Computed values

compound; space group; case; functional; result; measured
4H-silicon carbide; P63mc, hexagonal; +2.25% isotropic strain within the (0001) plane; DFT-LDA; "frequency of the lowest Γ-point optical mode (negative values denote imaginary frequencies) 191.1 cm⁻¹; one-third of the trace of the high-frequency dielectric tensor 7.179"; unstrained SiC (4-layer polytype, P63mc): electronic permittivity 6.78 (along c, fit to measured refractive indices)
tetragonal BaSr2Ru3O9; P4/mmm, tetragonal; -; MACE-MPA-0 (machine-learned potential); frequency of the lowest Γ-point optical mode (negative values denote imaginary frequencies) 63.91 cm⁻¹; -
tetragonal ordered Sn0.125Si0.375Ge0.5; I-42m, tetragonal; applied [001]–[110] shear of +3.6%; r2SCAN meta-GGA; frequency of the lowest Γ-point optical mode (negative values denote imaginary frequencies) 87.29 cm⁻¹; -
orthorhombic Ti3WIrCu5; Amm2, orthorhombic; -; PET-MAD-S 1.6 (machine-learned potential); frequency of the lowest Γ-point optical mode (negative values denote imaginary frequencies) -90.99 cm⁻¹; -
rhombohedral ordered KCl0.8I0.2; R-3m, rhombohedral; under 1 GPa pressure; DFT (PBEsol); "frequency of the lowest Γ-point optical mode (negative values denote imaginary frequencies) 42.74 cm⁻¹; one-third of the trace of the high-frequency dielectric tensor 2.603; polarization-averaged long-wavelength refractive index 1.613; Δn (ne − no) -0.015"; -
alpha-lithium gallate; -; -1.5% [0001] uniaxial strain; PET-OMat-S (machine-learned potential); frequency of the lowest Γ-point optical mode (negative values denote imaginary frequencies) 196.3 cm⁻¹; -
tetragonal ordered InP0.5As0.5; P-4m2, tetragonal; +1% [001] uniaxial strain; SevenNet-l3i5+D3(BJ) (machine-learned potential); frequency of the lowest Γ-point optical mode (negative values denote imaginary frequencies) 62.18 cm⁻¹; -
cubic Li2CuSb; F-43m, cubic; -; r2SCAN meta-GGA; frequency of the lowest Γ-point optical mode (negative values denote imaginary frequencies) 127.3 cm⁻¹; -
tetragonal In3PAs2; I-4m2, tetragonal; -; GFN1-xTB (tight binding); frequency of the lowest Γ-point optical mode (negative values denote imaginary frequencies) 23.36 cm⁻¹; -
Cd2PI; P3m1; -; MACE-MPA-0 (machine-learned potential); frequency of the lowest Γ-point optical mode (negative values denote imaginary frequencies) 29.10 cm⁻¹; -
rhombohedral ScAlO3 (scandium aluminate); R32, rhombohedral; -; MACE-MPA-0+D3(BJ) (machine-learned potential); frequency of the lowest Γ-point optical mode (negative values denote imaginary frequencies) 203.7 cm⁻¹; -
hexagonal ordered W0.5Mo0.5Se2; P-6m2, hexagonal; +0.75% isotropic strain within the (0001) plane; PET-OMAD-S+D3(BJ) (machine-learned potential); frequency of the lowest Γ-point optical mode (negative values denote imaginary frequencies) 31.70 cm⁻¹; -
CdHgTe2; P3m1; -; PET-OMAD-S (machine-learned potential); frequency of the lowest Γ-point optical mode (negative values denote imaginary frequencies) 19.40 cm⁻¹; -
2H graphite (carbon); -; +1% isotropic strain within the (0001) plane; GFN1-xTB (tight binding); frequency of the lowest Γ-point optical mode (negative values denote imaginary frequencies) 21.96 cm⁻¹; -
cinnabar-type mercury telluride; -; -2% isotropic strain within the (0001) plane; DFT (PBEsol); frequency of the lowest Γ-point optical mode (negative values denote imaginary frequencies) 35.60 cm⁻¹; -
rhombohedral SnCdSTe; R3m, rhombohedral; in the PbCdSTe lattice; PET-OMat-S (machine-learned potential); frequency of the lowest Γ-point optical mode (negative values denote imaginary frequencies) 50.30 cm⁻¹; -
MoReS4; -; 2D slab, +0.8% equibiaxial in-plane strain; PET-OMAD-S (machine-learned potential); frequency of the lowest Γ-point optical mode (negative values denote imaginary frequencies) 98.63 cm⁻¹; -
MgGeO3; C2/m; -; MACE-MPA-0 (machine-learned potential); frequency of the lowest Γ-point optical mode (negative values denote imaginary frequencies) 99.56 cm⁻¹; -
fluorite-type magnesium fluoride; Fm-3m, cubic; -; DFT (PBEsol); "frequency of the lowest Γ-point optical mode (negative values denote imaginary frequencies) 252.8 cm⁻¹; one-third of the trace of the high-frequency dielectric tensor 2.164; polarization-averaged long-wavelength refractive index 1.471; Δn (ne − no) 0.000"; "MgF2 (P42/mnm): refractive index 1.38 (approximate), size of the birefringence 0.012 (single crystal, green light, optically positive); MgF2 (rutile, P42/mnm): electronic permittivity 1.9"
SnPtS4; P2/m; at 1 GPa; PET-OMat-S+D3(BJ) (machine-learned potential); frequency of the lowest Γ-point optical mode (negative values denote imaginary frequencies) 103.4 cm⁻¹; -
KI (potassium iodide); -; 2D slab; DFT (PBEsol); frequency of the lowest Γ-point optical mode (negative values denote imaginary frequencies) 23.99 cm⁻¹; -
SnBiSbTe4; -; sheet, +3% biaxial strain in its plane; DFT-LDA; frequency of the lowest Γ-point optical mode (negative values denote imaginary frequencies) 30.21 cm⁻¹; -
hexagonal AgAuY2O4; P-6m2, hexagonal; -; DFT (PBEsol); frequency of the lowest Γ-point optical mode (negative values denote imaginary frequencies) 29.44 cm⁻¹; -
Zn2HfSnO6; R3; -; SevenNet-l3i5 (machine-learned potential); frequency of the lowest Γ-point optical mode (negative values denote imaginary frequencies) 66.65 cm⁻¹; -
PdTe2; P-3m1; at 6 GPa; DFT (PBEsol); frequency of the lowest Γ-point optical mode (negative values denote imaginary frequencies) 91.65 cm⁻¹; -
γ''-iron mononitride; -; +1% isotropic strain within the (001) plane; r2SCAN meta-GGA; frequency of the lowest Γ-point optical mode (negative values denote imaginary frequencies) 649.0 cm⁻¹; -
orthorhombic PbSrHfSnO6; Pmmm, orthorhombic; under 3 GPa pressure; MACE-MPA-0 (machine-learned potential); frequency of the lowest Γ-point optical mode (negative values denote imaginary frequencies) -149.0 cm⁻¹; -
trigonal KTlBr2; P-3m1, trigonal; -; DFT (PBEsol); frequency of the lowest Γ-point optical mode (negative values denote imaginary frequencies) 40.21 cm⁻¹; -
tetragonal NiCu3; I4/mmm, tetragonal; -; DFT (PBE); frequency of the lowest Γ-point optical mode (negative values denote imaginary frequencies) 174.1 cm⁻¹; -
monoclinic SnGe2SiO8; P2, monoclinic; -; DFT (PBE); "frequency of the lowest Γ-point optical mode (negative values denote imaginary frequencies) 156.8 cm⁻¹; one-third of the trace of the high-frequency dielectric tensor 4.484; polarization-averaged long-wavelength refractive index 2.118"; -
cubic ScMg2TaO6; Fm-3m, cubic; -; DFT (PBE); frequency of the lowest Γ-point optical mode (negative values denote imaginary frequencies) -304.3 cm⁻¹; -
orthorhombic LaSO; Cmce, orthorhombic; -; r2SCAN meta-GGA; frequency of the lowest Γ-point optical mode (negative values denote imaginary frequencies) 105.9 cm⁻¹; -